DFT results

Task: estimate the DD-r2SCANH result for LaY2LuO6 (P3m1).
Answer: calculated minimum direct band gap 6.701 eV

Task: estimate the HSE06 hybrid DFT result for ZnIr3Sc2 (P-3m1).
Answer: B0 191 GPa

Q: What does DFT (PBEsol) give for silver aluminum sulfide (AgAlS2) (R-3m)?
A: The polycrystalline shear modulus in the Voigt-Reuss-Hill approximation is 21.80 GPa, the polycrystalline Young's modulus (Hill) is 59.82 GPa, the second-order elastic constant C11 is 114.5 GPa, the second-order elastic constant C12 is 35.51 GPa and the second-order elastic constant C13 is 42.46 GPa.

Q: What does DFT (PBEsol) give for SnSrSeO6 (P312)?
A: The lowest q = 0 optical phonon frequency ν_opt (minus sign if imaginary) is 122.0 cm-1, the average high-frequency dielectric constant is 3.631, the orientationally averaged refractive index in the long-wavelength limit is 1.905 and the Δn (ne − no) is -0.198.

Q: What does HSE06 hybrid DFT give for HgSiSe (Pmn21) (remark: doubtful: it relaxed to a cell whose proportions differ from the given one's by over 8%)?
A: The volume per atom is 26.5 Å3/atom.

Task: estimate the DFT-LDA result for TiB3N4 (Pm) (remark: doubtful: it includes the strain energy of another functional's geometry).
Answer: formation energy from the elements -1.50 eV/atom

Q: What does SG4 give for TlIrZrMg (F-43m)?
A: The electron effective mass is 1.09 m0.

Task: estimate the SevenNet-0 (machine-learned potential) result for AlInPt6 (P4/mmm).
Answer: formation energy from the elements -0.54 eV/atom

Q: What does LC-ωPBE+SOC give for magnesium germanium phosphide (MgGeP2) (I-42d)?
A: The volume per atom is 21.3 Å3/atom.

Q: What does HSEsol+SOC give for Ti3WC2As2 (P3m1)?
A: The density of states within about 0.2 eV of the Fermi energy is 0.171 states/eV per atom.

Task: estimate the BEEF-vdW result for PtMg2 (I4/mcm).
Answer: volume per atom 19.4 Å3/atom

Q: What does r2SCAN meta-GGA give for Sn2GeSi (R3m) (-3% biaxial strain in the (0001) plane)?
A: The volume per atom is 26.6 Å3/atom.

Q: What does AM05 give for CuRhTi (C2/c) (+4.5% biaxial strain in the (010) plane, other dimensions held)?
A: The calculated band gap is 0.00 eV.

Task: estimate the HSE06 hybrid DFT result for Pb3HgSeTe3 (Amm2).
Answer: calculated minimum direct band gap 1.029 eV

Q: What does vdW-DF-cx give for Na2K2OSe (P4mm) (+0.8% biaxial strain in the (100) plane)?
A: The volume per atom is 23.0 Å3/atom.

Task: estimate the PBEsol0 result for Mg3BeSeTe2S (Cm) (remark: doubtful: it includes the strain energy of another functional's geometry).
Answer: alloy formation enthalpy from the Cm parent compounds BeMg3SeTe3 and BeMg3SeS3 89.10 meV atom⁻¹

Q: What does PET-OMat-S (machine-learned potential) give for HZnOF (Pnma) (+1.5% shear strain between [100] and [010]) (remark: without LO-TO splitting)?
A: The highest optical phonon frequency at Γ is 3532 cm-1.

Task: estimate the DFT (PBEsol) result for NbIr (P4/mmm) (-1% uniaxial strain along [100]).
Answer: volume per atom 15.5 Å3/atom
In the lab, unstrained NbIr (P4/mmm) shows a volume of 15.65 Å³/atom (diffraction).

Q: What does DFT (PBEsol) give for HZO (HfZrO4) (P-4m2) (at 10 GPa)?
A: The lowest q = 0 optical phonon frequency ν_opt (minus sign if imaginary) is 132.1 cm-1, the average high-frequency dielectric constant is 5.417, the lattice thermal conductivity κL along c at room temperature is 6.575 W/(m K), the orientationally averaged refractive index in the long-wavelength limit is 2.328 and the Δn (ne − no) is -0.081.

Task: estimate the r2SCAN+rVV10 result for InAgAu2Ni (P3m1).
Answer: density of states within about 0.2 eV of the Fermi energy 0.469 states/eV per atom

Task: estimate the MACE-MPA-0 (machine-learned potential) result for Al2In2AsSb3 (R3m).
Answer: B0 45 GPa

Q: What does optPBE-vdW give for Pt3Nb (Pm-3m) (remark: without LO-TO splitting)?
A: The highest optical phonon frequency at Γ is 158 cm-1.

Task: estimate the r2SCAN meta-GGA result for TiSn2O4 (P42/mbc) (remark: without LO-TO splitting).
Answer: highest optical phonon frequency at Γ 653 cm-1

Task: estimate the r2SCAN+rVV10 result for SnGeSTe (Pmn21).
Answer: volume per atom 26.7 Å3/atom